Calculated properties

A 2D form of TaWS4 was studied in DFT (PBE), where its work function equals 5.84 eV.

Within DFT (PBEsol), cubic SiSn (Pm-3m, no. 221) (at 2 gigapascals) is found to have an atomic volume of 19.9 Å^3/atom.

Sn2ZrTiO6 (P4/mmm) (at 12 GPa) was studied in HSE06 hybrid DFT, where its calculated E_g^dir equals 2.078 eV.

Within rVV10, rhombohedral CuSbS2 (R3m, no. 160) (at 8 gigapascals) is found to have a calculated energy gap of 0.00 eV. Experiment gives CuSbS2 (phase not stated) at ambient pressure a band gap of 1.55 eV (300 K, indirect, optical absorption).

rhombohedral AgHF2 (R-3m, no. 166) (at 8 gigapascals) was studied in DFT (PBEsol), where its crystal density equals 5.920 g/cm³, its mean distance to the closest neighbouring atom equals 1.443 Å, its smallest first-neighbour distance of fluorine equals 1.129 Å, its maximum distance from F to its first-shell neighbors equals 1.129 Å and its volume change equals -26.03 %.

cubic SrPb3 (Pm-3m, no. 221) ((001) plane strained biaxially by -3%, remaining dimensions unchanged) was studied in DFT (PBEsol), where its calculated energy gap equals 0.00 eV. In the lab, unstrained SrPb3 (Pm-3m) shows a band gap of 0 eV (a metal, no gap).

tetragonal Na2Mn2PAs (P4mm, no. 99) (↑↓↑↓ spin stacking of (110) planes) was studied in revPBE (remark: doubtful: it includes the strain energy of another functional's geometry), where its energy relative to the FM-initialized state equals 7.79 meV per Mn atom.

Within vdW-DF-cx+U, ZrO2 (Fm-3m) is found to have an atomic volume of 10.9 Å^3/atom. Experimentally, it has a volume of 11.34 Å³/atom (diffraction).

orthorhombic Ta2O5 (Cmmm, no. 65) ((001) in-plane biaxial strain of +1%) was studied in PET-OMat-S+D3(BJ) (machine-learned potential), where its atomic volume equals 14.3 Å^3/atom. In experiments on unstrained Ta2O5 (Pmmm), the volume is 12.73 Å³/atom (diffraction).

ZrV3Si4 (Pmm2) was studied in PET-OMat-S (machine-learned potential) (remark: doubtful: it relaxed to a cell whose proportions differ from the given one's by over 8%; without LO-TO splitting), where its highest-frequency Γ mode without LO–TO splitting equals 418 cm-1.

tetragonal Ca4ZnO5 (I4/mmm, no. 139) was studied in DFT (PBEsol) (remark: doubtful), where its harmonic mean of the directional hole effective masses equals 1.849 mₑ.

Bi5SbSe6 (P3m1) was studied in GFN1-xTB (tight binding), where its atomic volume equals 26.6 Å^3/atom.